DFT results

| crystal | space group | experiment | theory | mean atomic volume [Å³ per atom] |
|---|---|---|---|---|
| Au5SnSr6 | Immm, orthorhombic | - | r2SCAN | 29 |
| Br2Cl4Rb2W | I4/mmm, tetragonal | - | r²SCAN+U+rVV10 | 29 |
| RbMgAuS2 | Cmme | - | r²SCAN+rVV10 | 25 |
| CuMg6O8Zn | P4/mmm, tetragonal | - | r2SCAN | 9 |
| BaLaNO | Pmc21, orthorhombic | - | r2SCAN | 23 |
| Au5CdAl2 | Immm | - | r2SCAN | 18 |
| Ba3Ga8 | Immm, orthorhombic | - | r2SCAN | 26 |
| Hf3InRh4 | R-3m, rhombohedral | - | r2SCAN | 17 |
| C16H19BrFeO3 | P21, monoclinic | - | r²SCAN+rVV10 | 9 |
| NaSrBr2Cl | Cmcm | - | r²SCAN+rVV10 | 28 |
| SrPt2In | Pmma | - | r2SCAN | 23 |
| Ti2GaAl3 | Cmmm | - | r2SCAN | 16 |
| Fe4LuO7Ra | P1, triclinic | - | r²SCAN+U | 14 |
| Li2Sr2Te5U | C2/m, monoclinic | - | r²SCAN+rVV10 | 31 |
| Co4HfTa | F-43m, cubic | - | r2SCAN | 13 |
| Cs2F6INa | P-1, triclinic | - | r2SCAN | 20 |
| Cu2ZnZr2 | P4/mbm, tetragonal | - | r2SCAN | 17 |
| Br6Cs2HgNp | Pmmn, orthorhombic | - | r²SCAN+U | 49 |
| C16H20Cu2MgN2O22 | P-1 | - | r²SCAN+rVV10 | 9 |
| Ca3P2Pd7 | Cmmm, orthorhombic | - | r2SCAN | 18 |
| Co3Ni | I4/mmm, tetragonal | - | r2SCAN | 11 |
| GaPd3Sc2 | P-3m1, trigonal | - | r2SCAN | 17 |
| H2Hf2Os | I4/mmm, tetragonal | - | r2SCAN | 12 |
| LaFe2Ga9 | P6/mmm | - | r2SCAN | 17 |
| C14H18F4I2N2S2 | P-1, triclinic | volume = 11.21 Å³/atom (180 K, diffraction) | r²SCAN+rVV10 | 11 |
| CGd2O7Si | P-1, triclinic | - | r2SCAN | 12 |
| Co2La2Si | C2/c, monoclinic | - | r2SCAN | 20 |
| Al3Ir2NiTi3 | P-62m, hexagonal | - | r2SCAN | 15 |
| AsP2Sn3 | I4/mmm, tetragonal | - | r2SCAN | 22 |
| GeSeTe3Zr | Cmc21, orthorhombic | - | r²SCAN+rVV10 | 29 |
| Cl6CuRbRh | C2, monoclinic | - | r²SCAN+U+rVV10 | 27 |
| MoO6Sr2Zn | C2/m, monoclinic | MoO6Sr2Zn (I4/m): volume = 12.46 Å³/atom (diffraction) | r2SCAN | 12 |